Calculated properties

rhombohedral Ca3O5Si by DD-RSH-CAM → theoretical band gap 6.7 eV
rhombohedral AgScSe2 [R3m, No. 160] by r²SCAN → theoretical band gap 1.2 eV
tetragonal HgIn2P4Sn [I-4, No. 82] by HSE → theoretical band gap 0.8 eV
triclinic C3Hf2N11Si8SmYb [P1, No. 1] by HSE (remark: 4f levels left out) → theoretical band gap 2.2 eV
monoclinic BaF6Te [P2_1/c, No. 14] by HSE → theoretical band gap 6.6 eV
tetragonal Ru4SiTa2Zn [P4/mmm, No. 123] by HSE → theoretical band gap 0.1 eV
KCdAlTe3 [C2/c] by r²SCAN → theoretical band gap 2.2 eV
Ba2Ca2Zn3As3F5 [P4/nmm] by HSE → theoretical band gap 1.4 eV
ZnSnSbP [Cc] by HSE → theoretical band gap 0.9 eV
tetragonal AcNaS2 [I4_1/amd, No. 141] by HSE → theoretical band gap 3.5 eV
hexagonal Mg2Mo5N10RuZn2 [P6_3/mmc, No. 194] by HSE → theoretical band gap 0.0 eV
Ba4GaAl5WO16 [I-4m2] by HSE → theoretical band gap 5.5 eV
orthorhombic GaGeN3Zn [C222_1, No. 20] by HSE → theoretical band gap 3.0 eV [experiment: GaGeN3Zn (alloy, P63mc): band gap = 3.03 eV (diffuse reflectance)]
orthorhombic Al4Cu3Si4 [Ibam, No. 72] by GGA-PBEsol → theoretical band gap 0.0 eV
PbSb2O6-type SrSb2O6 [P-31m] by HSE → theoretical band gap 4.8 eV [experiment: band gap = 5.0 eV (powder, optical)]
orthorhombic Si4Sn [Cmcm, No. 63] by HSE → theoretical band gap 0.9 eV
Nb2Co2InSb [P-4m2] by r2SCAN+rVV10 → theoretical band gap 0.5 eV
hexagonal O5Si2Tl2 [P6_3/mmc, No. 194] by G0W0 with spin-orbit coupling → theoretical band gap 5.4 eV
trigonal B3C11F2Li5 [P3, No. 143] by GW (G0W0@r2SCAN) → theoretical band gap 1.0 eV
3R-CuLaO2 by HSEsol → theoretical band gap 3.9 eV
Rh3PbGe2 [P6/mmm] by r²SCAN → theoretical band gap 0.0 eV
ferroelectric perovskite CdO3Ti [Pna2_1, No. 33] by r2SCANh → theoretical band gap 3.7 eV [experiment: CdO3Ti (Pnma): band gap = 2.8 eV (powder, diffuse reflectance)]
monoclinic Lu2O6W [P2/c, No. 13] by r2SCANh → theoretical band gap 4.5 eV
tetragonal BaCuF4 [I4/mcm, No. 140] by r2SCAN+U → theoretical band gap 3.6 eV
In3AlP4 [P-43m] by HSE → theoretical band gap 2.0 eV [experiment: In3AlP4 (alloy, P63mc): band gap = 2.05 eV (nanostructure, 300 K, cathodoluminescence)]
rhombohedral LiP2S6Sb [R3, No. 146] by r²SCAN → theoretical band gap 1.9 eV
CsLi3Mg3Bi2Se2 [I-4m2] by HSE → theoretical band gap 1.5 eV
ZrSnO4 [Pmmm] by HSE → theoretical band gap 3.7 eV
trigonal CdMgS2 [P3m1, No. 156] by HSE → theoretical band gap 2.6 eV
Ba7PbBe4Ti7O26 [Cm] by HSE → theoretical band gap 3.5 eV
Ca2SnGeTe4 [Cm] by HSE → theoretical band gap 0.8 eV
B3 AlSb by HSE06+D3 → theoretical band gap 1.7 eV [experiment: band gap = 1.62 eV (cubic, 298 K)]